ordered Hf<sub>0.5</sub>Zr<sub>0.5</sub>O<sub>2</sub> in Pc, interstitial Pt, atomically ordered alloy, minimum-energy site along the migration pathway by r2SCAN meta-GGA (remark: a rival form or path lies close; not checked against measurements) → minimum principal component of the elastic dipole tensor, charge state +2, Fermi level at the valence band maximum (positive for expansion) 19.9 eV, second-largest principal value of the elastic dipole tensor P<sub>ij</sub> at q = +2 with the Fermi level at the valence band edge (positive sign for expansion) 23.6 eV, elastic dipole tensor, max. principal value (q = +2, E<sub>F</sub> at VBM, > 0 for expansion) 42.9 eV
extra Ba atom in fluorosilicate glass (SiOF) with 7% F, average of the lowest-energy sites of the cells by r2SCAN meta-GGA (remark: not checked against measurements; the glass is a bond-switching model) → (+2/0) charge transition level above the VBM 4.21 eV
amorphous Al<sub>2</sub>O<sub>3</sub> surface with an OH density of 7.2 nm⁻², reaction Hf(MeCp)2Me(OMe) → Hf(MeCp)2(OMe)* + Me* (Hf(MeCp)2Me(OMe) = methoxo(methyl)bis(methylcyclopentadienyl)hafnium), 2.22 nm² supercell by r2SCAN+rVV10 (remark: one patch of a glass that a learned potential made; other bonds change too; the slab has a lower form) → final-state (FS) bond length of the new Hf–O bond 2.12 Å, final-state (FS) bond length of the new C–Al bond 2.00 Å
pristine (100) surface of TiN, MoO2Cl2 adsorbed on a full inhibitor layer of 3-hexyne (bound by hexyne → C6H9* + ½ H2; 2.8 per nm²), at a gas pressure of 10 Pa, in a 1.78 nm² simulation cell by transition-state theory on optB88-vdW//r2SCAN+rVV10 (remark: not checked against measurements; its electronic state is in doubt; with estimated vibrations) → common logarithm of the fraction of sites occupied by the intact molecule at equilibrium at 400 °C, disregarding reactions 0.0
amorphous InGaZnO4 of low density (5.53 g/cm³), O atom (of a hydroxyl; neighbours Ga at 1.95 Å (which has 4 O), Zn at 2.07 Å (5 O), Zn at 2.36 Å (5 O); H at 0.968 Å; 0.97 Å from the defect) at interstitial H (charge +1; as a hydroxyl; nearest metals Ga at 2.3 Å, Zn at 2.6 Å, Zn at 2.9 Å, Zn at 3.6 Å and Zn at 3.6 Å), 1 eV broadening, energy scale calibrated to ZnO's measured peak by r2SCAN with a full core hole (remark: such values missed their lab check; a learned potential made the glass; includes a lasting rearrangement of the glass) → O K-edge absorption threshold (taken at a cross-section of 0.25 Mb) 533.69 eV, centre of gravity of the oxygen K-edge X-ray absorption spectrum over 528–548 eV 539.22 eV, 1st peak energy in O K-XANES (of 3 peaks) 535.6 eV, E<sub>peak</sub> (O K-edge XAS, 2nd of 3 peaks) 539.1 eV, energy of the 3rd of 3 absorption maxima at the oxygen K edge 545.0 eV
gaseous Zr(OiPr)2, name: diisopropoxozirconium by ωB97X-D3(BJ) (remark: a ground state's spin is unsure) → Hirshfeld charge on Zr 0.34 e, Hirshfeld charge on each isopropoxo ligand -0.17 e
single Cu adatom on Ir_1ML/Cu(111) (pseudomorphic) by RPBE (remark: not checked against measurements; probably depends on the cell's size; the added element's arrangement is assumed) → lowest hopping diffusion barrier 0.110 eV
hafnium lead carbide MAX phase by r2SCAN meta-GGA (remark: not checked against measurements) → PDOS_Hf-s(E<sub>F</sub>)/ΣPDOS(E<sub>F</sub>) 2 %, percentage Hf p character of the projected density of states at the Fermi level 1 %, percentage Hf d character of the projected density of states at the Fermi level 69 %, PDOS_Pb-s(E<sub>F</sub>)/ΣPDOS(E<sub>F</sub>) 3 %, percentage Pb p character of the projected density of states at the Fermi level 20 %, percentage Pb d character of the projected density of states at the Fermi level 1 %
the gas-phase dissociative ionization e⁻ + AuI → Au⁺ + I + 2 e⁻ by B2GP-PLYP-D3(BJ)//ωB97X-D3(BJ) (remark: not checked against measurements; includes a large, rough spin-orbit shift) → 0 K thermochemical limit for the reaction 11.55 eV
Al at the coincidence interface of Cu(111) with Ta-terminated WC-type TaN(0001), most stable site, one solute atom per 0.66 nm², matched at 4:3 surface cells, rotated by 30°, TaN strained by -0.6% and -0.6% by r2SCAN meta-GGA (remark: an idealized interface, with no sites tried inside the TaN) → shortest Al–Cu interatomic distance involving the solute 2.37 Å, shortest Al–Ta interatomic distance involving the solute 2.86 Å, V<sub>Voronoi</sub> of the Al solute 12.5 Å3
epsilon-tantalum nitride in P-62m by rev-vdW-DF2 → cell volume per atom 11.4 Å^3/atom [expt.: volume = 11.34 Å³/atom (diffraction)]
gaseous AlCl2(PH3)⁻, singlet, in loosely held pieces, anion of: dichloro(phosphine)aluminium by ωB97X-D3(BJ) → minimum internuclear distance r<sub>min</sub>(Al–Cl) 2.278 Å, interatomic distance d(Al-P) 4.925 Å